crystal	space group	case	method	result	experiment
In4Ga2TeSe5	P3m1	-	r2SCAN+D3(BJ)	unit-cell parameter a 3.986 angstrom; cell parameter along the c axis 25.12 angstrom	-
CeRhPb	P-62m	-	DFT (PBEsol)	unit-cell parameter a 7.539 angstrom; cell parameter along the c axis 4.011 angstrom	a = 7.671, c = 4.027 Å
weberite-type Ca2Sb2O7	-	-	DFT (r2SCAN)	unit-cell parameter a 7.314 angstrom; b 10.23 angstrom; cell parameter along the c axis 7.479 angstrom	a = 7.304, b = 10.225, c = 7.461 Å (298 K, powder X-ray diffraction, on the paper's own axes)
OsTlOCl4	C2/m	-	r2SCAN+rVV10	unit-cell parameter a 11.85 angstrom; b 3.682 angstrom; cell parameter along the c axis 7.299 angstrom; mass density 6.091 g/cc; average nearest-neighbor distance 2.310 angstrom; cell angle beta (conventional cell) 108.9 degrees	-
SrMg6Al2	P4/mmm	-	DFT (r2SCAN)	unit-cell parameter a 4.653 angstrom; cell parameter along the c axis 10.12 angstrom	-
Co3Cu3S8	R-3m	-	DFT (r2SCAN)	unit-cell parameter a 6.663 angstrom; cell parameter along the c axis 16.76 angstrom	-
CaAg2SnS4	I-42m	N substituting for S, 1 in 16	DFT (r2SCAN)	unit-cell parameter a 6.306 angstrom; cell parameter along the c axis 9.666 angstrom; mean dopant–neighbour distance over the 4 closest atoms 2.192 angstrom; relative change in volume per atom -6.265 %	-
Hf2TiTe6	P-3m1	iodine replacing tellurium (site 1 of 3), 1 out of 24	r2SCAN+D3(BJ)	unit-cell parameter a 3.908 angstrom; mean dopant–neighbour distance over the 3 closest atoms 2.959 angstrom; relative change in volume per atom 0.497 %	-
V7Si	I4/mmm	-	DFT (r2SCAN)	unit-cell parameter a 4.214 angstrom; cell parameter along the c axis 11.82 angstrom; mass density 6.089 g/cc; average nearest-neighbor distance 2.555 angstrom; minimum interatomic distance 2.542 angstrom	-
Sc5Si3	P63/mcm	Hf substituting for Sc (8-fold site), 1 in 30	DFT (r2SCAN)	unit-cell parameter a 7.883 angstrom; cell parameter along the c axis 5.828 angstrom; mean dopant–neighbour distance over the 8 closest atoms 2.833 angstrom; relative change in volume per atom -0.209 %	-
Li2SnS3	C2/c	-	DFT (r2SCAN)	unit-cell parameter a 6.421 angstrom; b 11.12 angstrom; cell parameter along the c axis 12.45 angstrom	a = 6.396, b = 11.089, c = 12.416 Å (single crystal, single-crystal X-ray diffraction, on the paper's own axes)
Pt2NiCu9	P-3m1	-	DFT (r2SCAN)	unit-cell parameter a 5.156 angstrom; cell parameter along the c axis 6.300 angstrom; mass density 11.69 g/cc; average nearest-neighbor distance 2.539 angstrom; minimum interatomic distance 2.524 angstrom	-
Ca2LaNbO6	Pc	molybdenum replacing niobium, 1 out of 4	DFT (r2SCAN)	unit-cell parameter a 5.647 angstrom; b 5.894 angstrom; cell parameter along the c axis 9.933 angstrom; mean dopant–neighbour distance over the 6 closest atoms 1.982 angstrom; relative change in volume per atom -0.379 %	-
Sc4ZrPd5	P4/mmm	magnesium replacing scandium (site 2 of 2), x_Mg = 5%	DFT (r2SCAN)	unit-cell parameter a 3.254 angstrom; cell parameter along the c axis 16.93 angstrom; mean dopant–neighbour distance over the 8 closest atoms 2.887 angstrom; relative change in volume per atom -0.556 %	-
hexagonal LiO	P63/mmc	tungsten replacing lithium (site 1 of 2), x_W = 6.25%	DFT (r2SCAN)	unit-cell parameter a 2.971 angstrom; cell parameter along the c axis 8.865 angstrom; mean dopant–neighbour distance over the 6 closest atoms 1.932 angstrom; relative change in volume per atom 7.107 %	-
Ta5Sb	P2/m	-	DFT (r2SCAN)	unit-cell parameter a 4.603 angstrom; b 3.516 angstrom; cell parameter along the c axis 7.083 angstrom; mass density 15.44 g/cc; average nearest-neighbor distance 2.861 angstrom; average distance from Sb to its 14 nearest neighbors 3.082 angstrom	-
scheelite-type EuMoO4	-	-	DFT (PBEsol)	unit-cell parameter a 5.291 angstrom; cell parameter along the c axis 11.51 angstrom; mass density 6.430 g/cc; average nearest-neighbor distance 1.911 angstrom; minimum interatomic distance 1.797 angstrom	a = 5.391, c = 12.006 Å (single crystal, 296 K, single-crystal X-ray diffraction)
M-YTaO4	-	copper replacing tantalum, x_Cu = 12.5%	DFT (r2SCAN)	unit-cell parameter a 6.938 angstrom; b 10.96 angstrom; cell parameter along the c axis 5.034 angstrom; relative change in volume per atom -0.517 %	-
SrNiSiN	P4/nmm	arsenic replacing nitrogen, 1 out of 8	DFT (r2SCAN)	unit-cell parameter a 3.885 angstrom; cell parameter along the c axis 8.646 angstrom; avg. dopant–NN distance 2.244 angstrom; relative change in volume per atom 5.338 %	-
Sr6ZrO8	Fm-3m	-	hybrid DFT (HSE06)	unit-cell parameter a 10.15 angstrom	-
Sr2SnO4	Pbam	-	DFT (r2SCAN)	unit-cell parameter a 6.089 angstrom; b 10.10 angstrom; cell parameter along the c axis 3.372 angstrom	-
orthorhombic MgSiN2	Pna21	Se substituting for N (site 1 of 2), 1 in 16	hybrid DFT (HSE06)	unit-cell parameter a 5.316 angstrom; b 6.561 angstrom; cell parameter along the c axis 5.112 angstrom; mean dopant–neighbour distance over the 2 closest atoms 2.308 angstrom; relative change in volume per atom 5.407 %	-
ScPdAu4	C2/m	-	DFT (r2SCAN)	unit-cell parameter a 5.079 angstrom; b 8.717 angstrom; cell parameter along the c axis 5.051 angstrom; mass density 15.07 g/cc; average nearest-neighbor distance 2.822 angstrom; cell angle beta (conventional cell) 112.3 degrees	-
La2Pd2Bi	P4/mbm	-	DFT (r2SCAN)	unit-cell parameter a 7.886 angstrom; cell parameter along the c axis 4.101 angstrom	-
CoGa4Al	I4/mcm	-	DFT (r2SCAN)	unit-cell parameter a 6.274 angstrom; cell parameter along the c axis 9.346 angstrom	-
Cr3Ge	Pm-3n	lead replacing germanium, 1 out of 8	DFT (r2SCAN)	unit-cell parameter a 4.585 angstrom; mean dopant–neighbour distance over the 12 closest atoms 2.666 angstrom; relative change in volume per atom 2.558 %	-
ZnReF6	R-3	O substituting for F, 16.7% O	DFT (r2SCAN)	unit-cell parameter a 5.113 angstrom; cell parameter along the c axis 13.87 angstrom; mean dopant–neighbour distance over the 2 closest atoms 1.851 angstrom; relative change in volume per atom -0.013 %	-
Cu3PS4	Pmn21	mercury replacing copper (site 1 of 2), 1 out of 12	DFT (r2SCAN)	unit-cell parameter a 7.459 angstrom; b 6.250 angstrom; cell parameter along the c axis 6.083 angstrom; mean dopant–neighbour distance over the 4 closest atoms 2.705 angstrom; relative change in volume per atom 3.390 %	-
Ba2RuH6	Fm-3m	-	DFT (r2SCAN)	unit-cell parameter a 8.032 angstrom	-
AgInSe2	Fdd2	-	hybrid DFT (HSE06)	unit-cell parameter a 8.718 angstrom; b 8.714 angstrom; cell parameter along the c axis 11.90 angstrom; mass density 5.593 g/cc; average nearest-neighbor distance 2.621 angstrom; average distance from In to its 4 nearest neighbors 2.604 angstrom	AgInSe2 (chalcopyrite, I-42d): density 5.81 g/cm³ (X-ray)
MgCe2Si2	P4/mbm	lithium replacing magnesium, 1 out of 6	DFT (PBEsol)	unit-cell parameter a 7.212 angstrom; cell parameter along the c axis 4.258 angstrom; mean dopant–neighbour distance over the 4 closest atoms 2.877 angstrom; relative change in volume per atom -0.246 %	-
BiTaO4	P-1	Ru substituting for Ta (site 1 of 2), 1 in 4	hybrid DFT (HSE06)	unit-cell parameter a 5.567 angstrom; b 7.668 angstrom; cell parameter along the c axis 7.732 angstrom; mean dopant–neighbour distance over the 6 closest atoms 1.938 angstrom; relative change in volume per atom -2.003 %	-